{"formula": "V4Al2O13", "sg": "C2/m", "xc": "r2SCAN", "shear modulus μ [GPa]": 62, "Young's modulus [GPa]": 156}
{"formula": "BaSrTi2O6", "sg": "I4mm", "xc": "HSE06", "computed E_g (direct) [eV]": 3.34, "computed fundamental gap including spin–orbit effects [eV]": 3.34, "lab value": "BaSrTi2O6 (alloy, Pm-3m): smallest direct gap = 3.96 eV (film, optical transmittance), band gap = 3.46 eV (film, optical absorption edge)"}
{"formula": "SnIn6Pb11Te12I6", "sg": "Cm", "xc": "r2SCAN+rVV10", "formation enthalpy [eV atom⁻¹]": -0.43}
{"formula": "Hf4Zr2TiN8", "sg": "I4/mmm", "xc": "r2SCAN", "net magnetization [Bohr magnetons per atom]": 0.00}
{"formula": "Ac6O5I6", "sg": "Pmm2", "xc": "the study of doping limits (r2SCAN+rVV10, against HSE06's band edges)", "n-type doping limit below the conduction band minimum [eV]": -0.42}
{"formula": "Cu2LiKSi4O12", "sg": "C2/m", "xc": "HSEsol", "atomic volume [Å³/atom]": 11.7}
{"formula": "Cr4Gd4SiO20", "sg": "I4_1/a", "xc": "r2SCAN", "compression modulus [GPa]": 100}
{"formula": "Pd2RhAs6 (001)", "sg": "Pbca", "xc": "RPBE", "remark": "on (001), S next to Pd, H to As", "dissociative adsorption barrier of gas-phase H2S (RPBE) [eV]": 0.33, "E_TS for H2S dissociation in RPBE [eV]": 0.33}
{"formula": "Mn3FeOs4", "sg": "Im-3m", "xc": "r2SCAN", "largest local moment [μB]": 3.31, "magnetisation μ_0M [T]": 1.40, "abs((N_↑ − N_↓)/(N_↑ + N_↓)) at E_F [%]": 73, "energy of the lowest non-ferromagnetic order relative to the ferromagnetic state [meV per magnetic atom]": 41}
{"formula": "Sc2SeS", "sg": "R-3m", "xc": "LDA", "formation enthalpy [eV atom⁻¹]": -1.95}
{"formula": "Cu3S4", "sg": "Fd-3m", "xc": "r2SCAN", "shear modulus μ [GPa]": 22, "Young's modulus [GPa]": 62}
{"formula": "CaSiN2", "sg": "P212121", "case": "B on Si's site", "xc": "the study of a defect (r2SCAN, against HSE06's band edges, with one trapped carrier's self-interaction removed)", "mid-gap defect formation energy in the most favourable chemical-potential limit [eV]": 1.89}